Within r²SCAN+rVV10, the (0001) facet of K$_3$As (tripotassium arsenide) in P6$_3$/mmc, #194 (K-terminated, with KAs beneath, from the bulk band edges) is found to have a CBM depth below vacuum of 1.75 eV.
The (102) facet of BiSbSe$_3$ in Pnma, #62 (Se-terminated, with Bi beneath, from the bulk band edges) was studied in HSE06, where its CBM depth below vacuum equals 4.11 eV.
Within HSE06, the (010) facet of brannerite-type copper(II) metavanadate in C2/m, #12 (terminated by a half layer of CuV$_2$O$_6$, with CuV$_2$O$_6$ beneath, from the bulk band edges) is found to have a CBM depth below vacuum of 5.17 eV.
Within r²SCAN+rVV10, the (0001) surface of 2H-MoTe2 in P63/mmc (ending in Te over Mo, from the bulk band edges) is found to have a CBM depth below vacuum of 4.07 eV. When MoTe2 (P63/mmc) is measured, the electron affinity is 4.14 eV (film, 5.6 nm, UPS valence edge combined with the Tauc gap).
The (101) facet of Mn$_3$Nb(PO$_4$)$_4$ in P1, #1 (O-terminated, with O and O beneath, from the bulk band edges) was studied in HSE06, where its CBM depth below vacuum equals 6.05 eV.
Within r2SCAN, the (001) surface of ScNbCo2Bi2 in Pmn21 (ending in half a plane of Co over ScBi, from the bulk band edges) is found to have a CBM depth below vacuum of 3.10 eV.
Within HSE06, the (10$\bar{1}$4) facet of ZrNb$_3$(PO$_4$)$_6$ in R3, #146 (terminated by 2 O, with 2 P beneath, from the bulk band edges) is found to have a CBM depth below vacuum of 5.30 eV.
The (100) facet of MgHg$_2$S$_3$ in Imm2, #44 (MgHg$_2$S$_3$-terminated, with MgHg$_2$S$_3$ beneath, from the bulk band edges) was studied in r²SCAN+rVV10, where its CBM depth below vacuum equals 5.08 eV.